DFT results

Formula  Space group  Case  Method  Volume [Å³/atom]  expt.
ordered NbAs₀.₂₅P₀.₇₅  C2  -  GGA-PBEsol  15.9  -
RuIr₃O₈  R3̄  -2.4% (0001) biaxial strain  MACE-MPA-0 (machine-learned potential)  9.9  -
In2Al2As3P  Amm2  -  PET-OMat-S (machine-learned potential)  25.6  -
InGaPAs  Pm  +1.5% biaxial strain in the (100) plane  DFT-LDA  24.0  -
Hf₂Ti₃B₂C₃  Cm  +0.5% (010) biaxial strain  PET-OMat-S (machine-learned potential)  11.8  -
GeSi5  P3m1  at 3 GPa  PET-OMAD-S (machine-learned potential)  19.7  -
ordered GaP₀.₂₅As₀.₇₅  Amm2  -  GGA-PBEsol  22.0  -
GaAlAsSb  P3m1  -  SevenNet-0 (machine-learned potential)  26.5  -
ordered InTe₀.₁₂₅S₀.₁₂₅Se₀.₇₅  Cm  -1.6% (100) biaxial strain  PBE+D3(BJ)  29.1  -
NaSH  P21/m  -  PBEsol+D3(BJ)  15.5  -
strontium tungstate  I4₁/a  P = 6 GPa  GGA-PBE  14.1  -
LuBiSc2O6  R32  -  PW91  13.0  -
cubic perovskite potassium niobate  -  +2.25% (001) biaxial strain  AM05  13.2  unstrained KNbO3 (P4mm): volume = 12.98 Å³/atom (diffraction)
Pb₂NbTiO₆  P4/mmm  uniaxially strained by +2% along [110]  GGA-PBE  13.2  -
Th₂Sn₃Bi₃  R3̄m  uniaxially strained by +1.5% along [0001]  PET-OMat-S (machine-learned potential)  29.3  -
ordered Mg₀.₅Hg₀.₂₅Zn₀.₂₅O  P4/mmm  +1% (100) biaxial strain  r²SCAN  11.3  -
CrCoAs  P4/nmm  +3% biaxial strain in the (001) plane  DFT-LDA  12.5  -
rock-salt ScN  Fm-3m  +3.6% biaxial strain in the (001) plane  LAK  12.3  unstrained ScN (Fm-3m): volume = 11.39 Å³/atom (diffraction)
MgCo3O4  Cm  -  rigid-ion Morse (force field)  12.0  -
MnBr2  C2/m  -  rev-vdW-DF2  26.2  -
MnAu₂  I4/mmm  +2.4% (001) biaxial strain  rSCAN  17.1  -
MgSnV2O8  Amm2  -  SevenNet-l3i5 (machine-learned potential)  12.6  -
Co₂Al₅  P6₃/mmc  +3% (0001) biaxial strain  r²SCAN  14.1  unstrained Co2Al5 (P63/mmc): volume = 13.67 Å³/atom (diffraction)
BaSrTi2O6  Fm-3m  -2.4% biaxial strain in the (110) plane  DFT-LDA  11.5  -
ordered ZnS₀.₅Se₀.₅  P4̄m2  -  revPBE+D3(BJ)  20.7  -
Ni₄In₇Sb  R3m  +2.4% (0001) biaxial strain  CHGNet 0.3.0 (machine-learned potential)  20.1  -
cubic lead titanate  -  initial space group: Pm-3m  GGA-PBE  12.5  PbTiO3 (P4mm): volume = 12.67 Å³/atom (158 K, diffraction)
zinc-blende silver chloride  -  uniaxially strained by +2% along [110]  GFN1-xTB (tight binding)  27.7  unstrained AgCl (Fm-3m): volume = 21.33 Å³/atom (diffraction)
ordered PbHf₀.₅Zr₀.₅O₃  P4/mmm  P = 4 GPa  GGA-PBE  14.2  -
MgHfZr₂  Pmm2  P = 4 GPa  GGA-PBEsol  20.9  -
Nb2BAs  P63/mmc  -  r²SCAN  14.9  -
W₂MoSi₆  C222  uniaxially strained by +3% along [100]  GGA-PBEsol  13.5  -